According to SCAN, La3YO6 (R-3) has a D_calc of 5.76 g/cm^3.

According to DFT-HSE06, YInSe2 (R-3m) has a computed Eg of 1.17 eV.

At the DFT-HSE06 level, chalcopyrite CdGeAs2 (I-42d) shows a total magnetic moment per atom of 0.00 μ_B/atom.

In the lab, Pb2Ti4O9F2 (C2/m) shows an optical gap of 3.0 eV (at an unstated temperature, by diffuse reflectance spectroscopy). According to DFT-HSE06, Pb2Ti4O9F2 (#12) has a computed Eg of 3.74 eV.

According to DFT-HSE06, Ba13Nb14O42 (#2) has a HSE06 Young's modulus of 265 GPa, a shear modulus (HSE06) of 105 GPa and a volumetric elastic modulus of 190.4 GPa.

At the DFT-r2SCAN level, the FeCoB(100) surface (#69) shows a workfunction of 5.04 eV.

According to DFT-r2SCAN, TiCo5 (#65) has a ΔEf of -0.10 eV/atom.

According to DFT-PBEsol, Fe4Ni (#12) has a ΔEf of 0.07 eV/atom.

According to DFT-r2SCAN, the ordered Mg0.8Zn0.2Se(11-20) surface (#160) has a surface energy per unit area of 0.51 J/m².

At the a learned potential (on structures that it relaxed and DFT didn't) level, Gd2S3-type Sc2O3 (Pnma) (ion: O, by: vacancy, directions: 1) shows an Em(V_O) along the lowest-barrier path (MLIP) of 0.46 eV.

According to DFT-r2SCAN, LiAsTeO6 (R3) has a bulk modulus B0 of 151 GPa.

According to r2SCAN+U+rVV10, Cu5O2(PO4)2 (P-1) has a shear elastic modulus of 48 GPa and a Young's modulus of 123 GPa.

As measured, La3Te4 (I-43d) has a bulk modulus of 50 GPa (experimental value quoted in Table 1). At the r2SCAN, Reuss's bound at 300 K level, La3Te4 (I-43d) shows a r2SCAN Reuss-averaged bulk modulus at 300 K of 48.7 GPa.

At the optB86b-vdW level, Pt2Se3 (R-3m) shows a ΔEf of -0.34 eV/atom.

According to AFQMC on the volume (with the RPA's size correction), LiAlGeS4 (#82) has an AFQMC bulk modulus of 34.2 GPa, an AFQMC atomic volume of 20.87 A^3/atom and a ΔV/V (AFQMC − DFT) of -2.8 %.

According to r2SCAN+rVV10, chalcopyrite CdGeP2 (I-42d) has a bulk modulus B0 of 77 GPa.

According to DFT-r2SCAN, the Li2PbGeS4(100) surface (#121) has a surface energy per unit area of 0.45 J/m².

At the DFT-HSE06 level, CaY2O4 (#62) shows a computed Eg^dir of 5.32 eV.

According to a fit to the RPA's screening (on r2SCAN's bands), GaAl7N8 (Cm) has an inverse screening length of 1.39 Å⁻¹.

At the DFT-HSE06 level, Cd3BeTe4 (#215) shows a computed Eg^dir of 2.10 eV.

When V2O3 (R-3c) is measured, the density is 4.87 g/cm³ (293 K). When V2O3 (C2/c) is measured, the band gap is 0.6 eV (at an unstated temperature). At the DFT-HSE06 level, rhombohedral V2O3 shows a computed Eg^dir of 2.15 eV, a D_calc of 4.95 g/cm^3 and a ΔE vs. competing phases of 7 meV/atom.

Measurements on NbO2 (P42/mnm) find a density of 5.9 g/cm³ (rutile type). Measurements on NbO2 (tetragonal, I41/a) find a cohesive energy of 6.9272 eV per atom (0 K). According to DFT-r2SCAN, rutile NbO2 (P42/mnm) has a D_calc of 5.87 g/cm^3, a ΔE vs. competing phases of 51 meV/atom, an atomization energy per atom of 6.78 eV/atom and a total density of states (TDOS) at EF of 0.48 per eV per atom.

According to DFT-r2SCAN, the CeFe2H6(112) surface (#65) has a workfunction of 2.84 eV.

At the r2SCAN+rVV10 level, the CaPt2In7(001) surface (#139) shows a surface energy per unit area of 0.81 J/m².